Calculations on Cs3BiO3 (P213) with r2SCAN, static, by perturbation theory yield a static powder d_eff of 0.17 pm/V and a maximum static SHG coefficient for parallel polarizations of 0.23 pm/V.
Calculations on Pd5Bi (P-62m) with r2SCAN yield a density of 12.52 g/cc, an energy of cohesion of 3.99 eV per atom and a D(EF) of 0.468 per eV per atom.
In experiments on SrCu2Ga (R-3m), the volume is 20.96 Å³/atom (diffraction). With PBEsol, we obtain for SrCu2Ga (R-3m, rhombohedral) a mean atomic volume of 20.2 Å³/atom.
With vdW-DF-cx, we obtain for NbSCl (P63mc) a density of 4.65 g/cc and a ΔE vs. competing phases of 22 meV atom⁻¹.
With r2SCAN, we obtain for BaHgS2 (Pmc21, orthorhombic) a magnetic moment per atom of 0.00 μ_B/atom.
Calculations on CuSn3As4 (P-43m, cubic) with anisotropic Eliashberg theory in r2SCAN yield a r2SCAN superconducting critical temperature from the anisotropic Eliashberg equations of 2.3 K.
With r2SCAN, we obtain for IrBe2Al (Fm-3m) a magnetic moment per atom of 0.00 μ_B/atom.
Calculations on Hf2NiIr4Pt (P4/mmm, tetragonal) with r2SCAN yield a ΔEf of -0.83 eV per atom.
Calculations on CsCu4P2 (R-3m, rhombohedral) with r2SCAN yield a magnetic moment per atom of 0.00 μ_B/atom.
With r2SCAN, of the electrons alone, we obtain for KCuS (Pnma, orthorhombic) a refr. index of 1.921 and a birefringence Δn of 0.530.
In experiments on NaCl (Fm-3m), the volume is 22.43 Å³/atom (298 K, diffraction). With r2SCAN+rVV10, we obtain for NaCl (F-43m) a mean atomic volume of 28.9 Å³/atom.
Calculations on KCuTe2 (P4/nmm, tetragonal) with LDA yield a mean atomic volume of 26.9 Å³/atom.
Calculations on LiPbP (P63mc, hexagonal) with HSE06 yield a theoretical minimum direct energy gap of 1.22 eV.
With r2SCAN+rVV10, we obtain for Sr2GaSnN (P21/m) a magnetic moment per atom of 0.00 μ_B/atom.
Calculations on SrBi (Pm-3m, cubic) with LDA yield a ΔEf of -0.82 eV per atom.
Experimentally, Cu2HgGeS4 (high-temperature orthorhombic, Pmn21) has a band gap of 1.6 eV. Calculations on stannite-type Cu2HgGeS4 with HSE06 yield a theoretical electronic band gap of 1.12 eV.
With r2SCAN+rVV10, we obtain for Hf2TiS6 (P-31m, trigonal) a magnetic moment per atom of 0.00 μ_B/atom.
Calculations on AcTe2F (Amm2, orthorhombic) with r2SCAN+rVV10 yield a magnetic moment per atom of 0.00 μ_B/atom.
With r2SCAN+rVV10, we obtain for LuOI (P4/nmm, tetragonal) a mh* along the heaviest direction of 4.63 mₑ, an energy separation between the highest and second-highest valence bands at the VBM k-point of 0.22 eV, a smallest splitting between the lowest and next conduction bands near the conduction band minimum of 0.00 eV, a minimum splitting between the top two valence bands near the VBM of 0.00 eV, an energy separation between the CBM and the opposite-spin conduction band edge of 0.00 eV and an energy separation between the VBM and the opposite-spin valence band edge of 0.00 eV.
Calculations on Na5LuW4O16 (P2/m, monoclinic) with r2SCAN yield a ΔEf of -2.46 eV per atom.
With PBEsol, Reuss's bound at 300 K, we obtain for Bf-TiB a PBEsol-calculated K_Reuss at 300 K of 210 GPa.
Calculations on Bi2TiO5 (Cmc21, orthorhombic) with r2SCAN yield a mean atomic volume of 15.5 Å³/atom.
With r2SCAN+rVV10, we obtain for CsTa2O5F (I-4m2, tetragonal) a magnetic moment per atom of 0.00 μ_B/atom.
Calculations on Mg6Ga2Sn (P-62m, hexagonal) with r2SCAN yield a magnetic moment per atom of 0.00 μ_B/atom.
Calculations on Ba3NbSbAs2O (Pnma, orthorhombic) with HSE06 yield a theoretical minimum direct energy gap of 1.52 eV.
Calculations on YbNi2Al3 (P6/mmm, hexagonal) with PBEsol with Hubbard-I f levels yield a DFT+Hubbard-I bandgap, when zero or bounded by a 4f state of 0.0 eV.
Calculations on Na3GaF6 (C2/m, monoclinic) with r2SCAN+U yield a theoretical electronic band gap of 6.89 eV.
Calculations on delafossite CuScO2 (R-3m, rhombohedral) with r2SCAN+rVV10 yield a static dielectric constant of 12.2.
With r2SCAN, we obtain for SrMgGa3 (I-4m2) a magnetic moment per atom of 0.00 μ_B/atom.
Calculations on TiSn2O4 (P42/mbc, tetragonal) with r2SCAN yield a mean atomic volume of 15.4 Å³/atom.
Calculations on In7GeIrO7 (R3m) (temperature: 300) with Boltzmann equation in PET-MAD, on a structure that the potential relaxed and DFT didn't yield a ratio of coherences' conductivity κC to total lattice thermal conductivity at 300 K (Boltzmann equation, machine-learned force field) of 5 %, a relative weight of the four-phonon channel in the scattering of phonons that carry heat, from MLIP-based Boltzmann transport at 300 K of 10 % and a Λ at κ_cum/κL = 0.5 (MLP-based phonon BTE, 300 K) of 88.7 nm.
With HSE06, we obtain for HgZn3Se4 (Pmm2, orthorhombic) a mean atomic volume of 24.6 Å³/atom.